Calculated properties

GFN1-xTB (tight binding) run on SnSi6Ge7 (R3) finished: V/N = 23.6 Å³/atom
PET-MAD-S 1.6 (machine-learned potential) run on delafossite CuO2Rh finished: V/N = 11.7 Å³/atom [expt.: volume 11.71 Å³/atom (diffraction)]
LDA run on SiSe2 (P42/mnm) finished: V/N = 20.4 Å³/atom [expt.: SiSe2 (Ibam): volume 28.28 Å³/atom (diffraction)]
SevenNet-l3i5 (machine-learned potential) run on HfNbO4 (P-4m2), -3.6% uniaxial strain along [110] finished: V/N = 11.2 Å³/atom
LDA run on AsBGaP (R3m) finished: V/N = 16.7 Å³/atom
WC run on PtNiGe2 (Pmn21), -1% biaxial strain in the (001) plane finished: V/N = 14.9 Å³/atom
r2SCAN run on GaN5Sc3Y (R3m) finished: V/N = 11.6 Å³/atom
PET-OMAD-S (machine-learned potential) run on LaRu2As2 (I4/mmm) finished: V/N = 18.3 Å³/atom
PBEsol run on GaInSeTe (Ima2) finished: V/N = 26.6 Å³/atom
GFN1-xTB (tight binding) run on α-Ga2O3 (R-3c), under uniaxial strain of +1% in the [0001] direction finished: V/N = 10.5 Å³/atom [expt.: unstrained Ga2O3 (C2/m): volume 10.44 Å³/atom (273 K, diffraction)]
PET-MAD-S 1.6 (machine-learned potential) run on LaRhSi3 (I4mm) finished: V/N = 17.8 Å³/atom
PBE run on GeLi2O6Te (R3) finished: V/N = 9.8 Å³/atom
PBE+D3(BJ) run on O8P2Te (Pnnm), initial space group P21/c finished: V/N = 12.3 Å³/atom
LDA run on ordered GeSe0.75S0.25 (Pm) finished: V/N = 20.7 Å³/atom
PBEsol run on LiCu5 (P6/mmm) finished: V/N = 13.3 Å³/atom
SCAN run on CrN2Ta (Imm2) finished: V/N = 9.4 Å³/atom
PET-OMat-S (machine-learned potential) run on Co3SeSn2Te (R3m), (10-10) plane strained biaxially by -3% finished: V/N = 17.3 Å³/atom
MACE-MPA-0 (machine-learned potential) run on ordered Sn0.6Ge0.3Si0.1 (R3m) finished: V/N = 30.1 Å³/atom
LDA run on antifluorite K2Se finished: V/N = 34.8 Å³/atom [expt.: volume 37.69 Å³/atom (diffraction)]
PBE run on HfMgP2 (R-3m) finished: V/N = 19.0 Å³/atom
MACE-MPA-0 (machine-learned potential) run on K2Ca2AsSb (P4mm) finished: V/N = 35.5 Å³/atom
MACE-MPA-0 (machine-learned potential) run on C2SiTa (P3m1) finished: V/N = 12.6 Å³/atom
PBE run on Ag2PbTe4Zr (Cmm2) finished: V/N = 37.0 Å³/atom
PET-OMat-S (machine-learned potential) run on AgCuLiS2 (I-4m2), pressurized to 2 GPa finished: V/N = 16.0 Å³/atom
PBE run on GaN4Sc2Y (P4mm) finished: V/N = 12.2 Å³/atom
PET-OMAD-S+D3(BJ) (machine-learned potential) run on GeSi5N8 (Pm) finished: V/N = 10.6 Å³/atom
PET-MAD-S 1.6 (machine-learned potential) run on ordered GaP0.5As0.5 (P3m1) finished: V/N = 21.5 Å³/atom
PET-OMat-S (machine-learned potential) run on PbSnTe2 (P4/mmm), under uniaxial strain of +0.8% in the [001] direction finished: V/N = 34.5 Å³/atom
PBE run on L10 PdZn, under uniaxial strain of +0.8% in the [001] direction finished: V/N = 14.4 Å³/atom [expt.: unstrained PdZn (P4/mmm): volume 14.06 Å³/atom (diffraction)]
PBE run on zinc-blende GaBi (F-43m), -3% biaxial strain in the (110) plane finished: V/N = 32.3 Å³/atom
PET-MAD-S 1.6 (machine-learned potential) run on AuCu2 (I4/mmm), under uniaxial strain of -1% in the [110] direction finished: V/N = 13.5 Å³/atom
PBE run on O2Ti (Pca2_1), pressurized to 10 GPa finished: V/N = 9.2 Å³/atom [expt.: O2Ti (P42/mnm) at ambient pressure: volume 10.41 Å³/atom (diffraction)]